With HSE06 hybrid DFT, we obtain for monoclinic ZnGa₂S₂Te₂ (C2) a mean atomic volume of 26.2 A^3/atom.

With r2SCAN meta-GGA, we obtain for monoclinic MgCdGe₄ (P2/m) a mean atomic volume of 21.7 A^3/atom.

Calculations on tetragonal KAuC₂ (P4₂/mmc) (ε_biax = +2.4% in the (001) plane) with DFT (PBEsol) yield a mean atomic volume of 25.1 A^3/atom.

Calculations on SrZn2O3 (Immm) with rigid-ion Morse (force field) yield a mean atomic volume of 12.1 A^3/atom.

With DFT (PBEsol), we obtain for rhombohedral La₃Au₃Bi₂SbH₃ (R3) a mean atomic volume of 20.9 A^3/atom.

With rev-vdW-DF2, we obtain for NSe (C2/c) (at 1 GPa) a mean atomic volume of 17.5 A^3/atom.

With PET-OMat-S (machine-learned potential), we obtain for MgAgAs-type ScAuSn (under uniaxial strain of -3% in the [001] direction) a mean atomic volume of 22.8 A^3/atom. Experimentally, unstrained ScAuSn (F-43m) has a volume of 22.04 Å³/atom (diffraction).

With DFT (PBEsol), we obtain for tetragonal CaRh₂TlSi (I4mm) (P = 5 GPa) a mean atomic volume of 18.2 A^3/atom.

With SOGGA11, we obtain for monoclinic Ni₄LiSb (C2/m) a mean atomic volume of 13.2 A^3/atom.

Calculations on orthorhombic In₃AlAs₃Sb (Pmm2) (P = 0.5 GPa) with N12-SX yield a mean atomic volume of 28.1 A^3/atom.

With DFT-LDA, we obtain for monoclinic ScBiO₃ (C2/m) a mean atomic volume of 13.8 A^3/atom. As measured, ScBiO3 (C2) has a volume of 13.73 Å³/atom (diffraction).

Calculations on monoclinic Sn₃As₂P (C2/m) with rVV10 yield a mean atomic volume of 28.5 A^3/atom.

With r2SCAN meta-GGA, we obtain for alpha-cristobalite SiO₂ a mean atomic volume of 14.4 A^3/atom. When SiO2 (P41212) is measured, the volume is 14.11 Å³/atom (10 K, diffraction).

Calculations on monoclinic Fe₂CoNi₅ (P2/m) with r2SCAN meta-GGA yield a mean atomic volume of 10.9 A^3/atom.

With DFT (PBEsol), we obtain for hexagonal KCaAt₃ (P6₃/mmc) a mean atomic volume of 46.5 A^3/atom.

Calculations on trigonal CsLuSe₂ (P3̄m1) with PET-OMat-S (machine-learned potential) yield a mean atomic volume of 32.1 A^3/atom.

Calculations on tetragonal Mg₆RhAg (I4/mmm) with PET-OMat-S (machine-learned potential) yield a mean atomic volume of 19.5 A^3/atom.

With r2SCAN+rVV10, we obtain for trigonal Pt₃Se₄Te₂ (P3̄m1) a mean atomic volume of 22.7 A^3/atom.

With vdW-DF3-opt2, we obtain for Re3C (P-6m2) a mean atomic volume of 12.4 A^3/atom.

With DFT (PBEsol), we obtain for SnSi2 (Imma) (at 0.5 GPa) a mean atomic volume of 23.8 A^3/atom.

Calculations on orthorhombic Na₃Br₂Cl (Cmcm) with r2SCAN meta-GGA yield a mean atomic volume of 25.0 A^3/atom.

Calculations on rhombohedral Sc₄S (R3̄m) (P = 1 GPa) with r2SCAN+D3(BJ) yield a mean atomic volume of 22.0 A^3/atom.

Calculations on hexagonal LaAg₃Al₂ (P6/mmm) with r2SCAN-L yield a mean atomic volume of 20.4 A^3/atom. Experimentally, LaAg3Al2 (P6/mmm) has a volume of 20.21 Å³/atom (diffraction).

Calculations on trigonal YAlO₃ (P3m1) with MACE-MPA-0 (machine-learned potential) yield a mean atomic volume of 13.1 A^3/atom. As measured, YAlO3 (P63/mmc) has a volume of 12.34 Å³/atom (diffraction).